rev-vdW-DF2 gives orthorhombic SiS2 (-0.5% strain applied along the [100] axis) a volume per atom of 24.0 Å^3/atom. When unstrained SiS2 (Ibam) is measured, the volume is 24.65 Å³/atom (diffraction).

PET-OMAD-S (machine-learned potential) predicts that VTa2CN2 (No. 6) has a volume per atom of 10.7 Å^3/atom.

PET-OMat-S (machine-learned potential) predicts that AlZn2Ag (No. 119) has a volume per atom of 16.0 Å^3/atom.

vdW-DF gives Rb3CsSe2 (No. 115) a volume per atom of 47.9 Å^3/atom.

DFT (r2SCAN) predicts that ZrHfFe2Mn2Si4 (No. 21) has a volume per atom of 14.3 Å^3/atom.

DFT (r2SCAN) gives Sr3Sc2O5Te (P4/mmm) a volume per atom of 17.4 Å^3/atom.

WC predicts that HgMg3Te4 (No. 215) (+3% strain applied along the [001] axis) has a volume per atom of 33.8 Å^3/atom.

DFT (PBEsol) gives Co2N (Pnnm) a volume per atom of 8.8 Å^3/atom. In the lab, it shows a volume of 9.52 Å³/atom (diffraction).

DFT (PBEsol) gives Ir2RhAl3 (Cmmm) (+2% biaxial strain in the (001) plane) a volume per atom of 13.6 Å^3/atom.

DFT (r2SCAN) gives Ir3Ge (No. 140) a volume per atom of 14.3 Å^3/atom.

DFT (PBEsol) predicts that B2 AuCs has a volume per atom of 36.2 Å^3/atom. Measurements on it find a volume of 38.60 Å³/atom (293 K, diffraction).

Stillinger-Weber (force field) predicts that Zn3Cd2S2Se3 (No. 44) (biaxial ε∥ = +1.5%, (001) plane) has a volume per atom of 23.8 Å^3/atom.

GFN1-xTB (tight binding) predicts that Al5As4Sb (No. 119) (-1% strain applied along the [001] axis) has a volume per atom of 22.3 Å^3/atom.

SevenNet-0 (machine-learned potential) predicts that SnPdRhHf (No. 216) has a volume per atom of 17.6 Å^3/atom.

DFT (LDA) predicts that Sr4AgLi3As4 (No. 121) has a volume per atom of 22.3 Å^3/atom.

CHGNet 0.3.0 (machine-learned potential) predicts that tetragonal BaO2 (No. 139) (-1.5% strain applied along the [110] axis) has a volume per atom of 17.3 Å^3/atom. When unstrained BaO2 (I4/mmm) is measured, the volume is 16.52 Å³/atom (diffraction).

PET-OMat-S (machine-learned potential) predicts that Hf2ZrIr6Pt3 (C2/m) (-0.75% biaxial strain in the (001) plane) has a volume per atom of 15.6 Å^3/atom.

Stillinger-Weber (force field) predicts that ZnHgTe2 (No. 160) has a volume per atom of 30.9 Å^3/atom.

PBEsol+D3(BJ) gives ZnCaLi2Rb2Se4 (No. 21) a volume per atom of 25.0 Å^3/atom.

HSE06+D3(BJ) gives NbOClBr2 (No. 5) (-2.4% strain applied along the [100] axis) a volume per atom of 24.0 Å^3/atom.

MACE-MPA-0 (machine-learned potential) gives SnAl5Fe4Mn2 (No. 44) a volume per atom of 15.7 Å^3/atom.

DFT (PBEsol) predicts that VP2 (No. 12) has a volume per atom of 13.3 Å^3/atom.

optPBE-vdW predicts that AuPdNb6 (No. 200) has a volume per atom of 17.8 Å^3/atom.

SOGGA11 gives Al2Mo5V (No. 115) a volume per atom of 15.0 Å^3/atom.